compound & space group & theory & result & experiment \\
\hline
CrB$_{2}$O$_{4}$F$_{2}$ & Cm, monoclinic & r2SCAN+rVV10 & formation enthalpy -2.46 eV per atom & - \\
InSe & I-4 & vdW-DF3-opt2 & formation enthalpy -0.40 eV per atom & InSe (phase not stated): formation enthalpy -28.2 kcal/mol (298 K, combustion calorimetry) \\
lithium platinate (Li$_{2}$PtO$_{3}$) & C2/m, monoclinic & PBE & theoretical minimum vertical gap between the valence and conduction bands 1.92 eV & band gap 2.3 eV (UV-visible reflectance) \\
CaSi$_{5}$P$_{5}$F$_{2}$ & R3m, rhombohedral & r2SCAN+rVV10 & crystal density 2.51 g cm⁻³; energy relative to competing phases 34 meV atom⁻¹; cohesive energy E$_{c}$ 4.61 eV per atom & - \\
BaPt5Sb3 & Cmcm & r2SCAN & mean atomic volume 21.9 Å^3/atom & - \\
calcium metagermanate (CaGeO$_{3}$) & I4/mcm, tetragonal & r2SCAN & mean atomic volume 10.3 Å^3/atom & CaGeO3 (Pnma): volume 10.32 Å³/atom (diffraction) \\
intermetallic La$_{2}$Pt$_{3}$Pb$_{2}$Bi$_{2}$ & P3m1, trigonal & r2SCAN+rVV10 & crystal density 11.69 g cm⁻³; cohesive energy E$_{c}$ 5.03 eV per atom; D(E$_{F}$) 0.31 per eV per atom & - \\
manganese chromium oxide (Mn$_{2}$CrO$_{6}$) & P1, triclinic & r2SCAN+U & formation enthalpy -1.89 eV per atom & - \\